First-principles data

1. HfPtSi (No. 62): DFT-r2SCAN volume 16.0 Å³/atom [measured: volume 15.91 Å³/atom (diffraction)]
2. AgIn2PSe2 (No. 119), -1% biaxial strain in the (001) plane: DFT-PBEsol volume 26.5 Å³/atom